Simulation summary

| Formula | Symmetry | System | Functional | Remark | Magnetic moment [μB/atom] | measured |
|---|---|---|---|---|---|---|
| 1T-VSe₂ | - | under biaxial strain of +1.6% in the (0001) plane | rVV10 | - | 0.31 | - |
| magnesium cadmium copper oxide MgCd₂CuO₄ | No. 160 | - | r2SCAN | - | 0.13 | - |
| Fe₂Al₃ intermetallic | No. 164 | - | WC | - | 0.00 | - |
| L12 PtCo₃ | - | - | WC | - | 1.39 | - |
| CaCrMnP2 | I-4m2 | - | r2SCAN | doubtful: it relaxed to a cell whose proportions differ from the given one's by over 8% | 0.89 | - |
| VRuPtAu intermetallic | No. 47 | under biaxial strain of +1.5% in the (100) plane | r2SCAN+D3(BJ)-ATM | doubtful | 0.07 | - |
| PbFe2I6 | C2/m | on the lattice of PbMn2I6 | rVV10 | - | 0.89 | - |
| MoF2Cl2 | P2/c | at 4.5 GPa | rVV10 | - | 0.40 | - |
| Fe₂Co₃Mn intermetallic | No. 99 | - | PBEsol | doubtful | 0.86 | - |
| karelianite (V₂O₃) | - | - | HSE03 | - | 0.80 | - |
| iron cobalt silicide Fe₂CoSi | No. 12 | - | LDA | - | 1.19 | Fe2CoSi (F-43m): saturation moment per atom = 1.22 μB (polycrystal, 5 K, SQUID magnetometry at 5 T) |
| rhombohedral BiFeO3 | R3c | -1% uniaxial strain along [0001] | PBEsol+U | - | 0.00 | BiFeO3 (perovskite): saturation moment per atom = 0.01 μB (in a saturating field, 5 K, weak ferromagnetism of canted antiferromagnet, epitaxial film, SQUID magnetometry) |